BaF8Y2 (space group C2/m); r²SCAN+rVV10; elongation of the Wulff shape: 1.03; Wulff shape flatness: 1.05; relative area of the most exposed facet family in the Wulff construction: 26 %; average surface energy γ_avg of the Wulff particle: 0.782 J/m^2; energy of formation of a 5 nm nanocrystal: -4.396 eV per atom; Wulff shape sphericity Ψ: 0.93
Bi3InS6 (space group R3m); HSE06+D3; calculated direct band gap: 1.27 eV; crystal density: 6.51 g/cm³; formation energy with respect to competing phases: 52 meV atom⁻¹
Cu2HgS3SeSn (space group Cm); r²SCAN+rVV10; crystal density: 5.92 g/cm³; formation energy with respect to competing phases: 31 meV atom⁻¹; cohesive energy per atom: 3.42 eV per atom
AgCd2InS4 (space group Pmn21); a fit to the RPA's screening (on r²SCAN's bands); inverse screening length: 1.22 Å⁻¹
Ag2P2Si (space group I-42d); HSE06; calculated direct band gap: 1.13 eV; crystal density: 5.38 g/cm³; formation energy with respect to competing phases: 217 meV atom⁻¹
CuHo3S7Sn (space group P63); HSE06 (remark: 4f levels left out); calculated direct band gap: 2.56 eV
Ga2OY4 (space group I4/mmm); r²SCAN; contribution of {001} to the surface area of the equilibrium crystal shape (ECS): 21.3 %
Ta2Co3Si (space group P63/mmc), (10-10) surface, slab: large; r²SCAN; ΔE_O* (r2SCAN): -1.975 eV
Cs3AcF6 (space group P21/c); HSE06; calculated E_gap: 7.52 eV
NaLuTe2 (space group R-3m); an optimally tuned hybrid with spin-orbit coupling; calculated E_gap: 2.01 eV
AsCdP (space group I212121); HSEsol; calculated direct band gap: 1.75 eV; crystal density: 5.25 g/cm³; formation energy with respect to competing phases: 30 meV atom⁻¹
Cu2InZr (space group Fm-3m), (1 1 0) facet; r²SCAN; work function φ: 4.54 eV
ZnNi2O4 (space group I41/a), (110) surface; r²SCAN; ionization potential: 5.35 eV
Ag8Hg3Ge4WO16 (space group P1), (010) surface; r²SCAN (remark: perhaps lowered by a distortion); specific surface energy: 0.25 J/m^2
Cd3O8V2 (space group P21); HSE06; calculated E_gap: 4.36 eV
ordered MoTe0.5Se1.5 (space group P21/m), light: sun, lifetime: 1, gap: HSE06, bands: semilocal; HSE06, with r²SCAN's spin-orbit correction; calculated band-gap energy (E_g) in the PV cell: 1.18 eV [experiment: MoTe0.5Se1.5 (alloy, P63/mmc): optical gap 1.42 eV (1 layer, photoluminescence peak)]
Ru3Si2Th (space group P6/mmm); r²SCAN+rVV10; elastic shear modulus: 100 GPa; E-modulus: 259 GPa
MgO3Zr (space group R-3), face: (1 1 0); a search for surface states (r²SCAN) (remark: may differ on a face or cut of like energy); calculated portion of the bandgap spanned by surface states: 1.15 eV; calculated intrusion of filled surface bands into the bulk gap: 1.07 eV; calculated extension of empty surface states into the gap from the conduction band edge: 0.09 eV
B4Ta3Zr (space group Pmm2); r²SCAN; bulk modulus B: 262 GPa
GeNiY2 (space group Amm2); r²SCAN; atomic volume: 21.7 Å3/atom
Ba3Lu4O9 (space group R3); HSE06 with spin-orbit coupling where it matters, over all directions; m_e*: 0.51 m_e
Mg23ReTe32Zn8 (space group P-42m); r²SCAN+rVV10; maximum on-site magnetic moment: 3.07 μ_B; spontaneous magnetization: 0.00 T; ferromagnetic stabilization energy relative to the lowest competing magnetic order: -1 meV per magnetic atom
Pd3PrZn2 (space group P6/mmm), (10-10) facet; r²SCAN; specific surface energy: 1.33 J/m^2
Sb3Ti4 (space group I-43d); r²SCAN; elongation of the Wulff shape: 1; Wulff shape flatness: 1; average surface energy γ_avg of the Wulff particle: 1.14 J/m^2; energy of formation of a 5 nm nanocrystal: -0.364 eV per atom; Wulff shape sphericity Ψ: 0.98